First-principles data

Within r²SCAN, the Sr-Pt-Zn compound SrPt2Zn3 in P6/mmm, hexagonal is found to have a K_0 of 104 GPa. the lanthanum osmium silicide LaOs2Si2 in I4/mmm, tetragonal was studied in r²SCAN, where its average volume per atom equals 17.9 Å^3/atom. Within r²SCAN, the barium iridium antimonide BaIrSb in I41md, tetragonal (ISPIN = 1) is found to have a K_0 of 76 GPa. Within r²SCAN, the calcium yttrium hydride Ca2YH7 in P3m1, trigonal is found to have a magnetic moment of 0.00 μB per atom. the Zr-V-Ga-Al compound Zr3V2GaAl3 in P63/mcm, hexagonal was studied in r²SCAN, where its magnetic moment equals 0.00 μB per atom. YbPSO7 in P1, triclinic was studied in r²SCAN, where its ρ equals 3.70 g/cm^3, its formation energy with respect to competing phases equals 54 meV/atom and its E_coh equals 5.14 eV per atom. the cobalt oxide CoO2 in P-4m2, tetragonal was studied in r2SCAN+U, where its magnetic moment equals 0.00 μB per atom. Within r²SCAN, the Zr-Mn compound ZrMn2 in P63/mmc, hexagonal is found to have a calculated energy band gap of 0.00 eV. Within r²SCAN, GdPt in I41/amd is found to have a magnetic moment of 3.73 μB per atom. Experimentally, GdPt (Pnma) has a saturation moment per atom of 3.35 μB (polycrystal, 4.2 K, spontaneous magnetization). Na2MgMn2O6 in R-3 was studied in r2SCAN+U, where its formation enthalpy equals -2.15 eV per atom. Within r²SCAN, La3CrN5 in I4/mcm is found to have a ρ of 6.74 g/cm^3, a formation energy with respect to competing phases of -11 meV/atom and an E_coh of 5.76 eV per atom. Within r²SCAN, the barium yttrium copper sulfide Ba2YCuS4 in C2/m, monoclinic is found to have a magnetic moment of 0.00 μB per atom.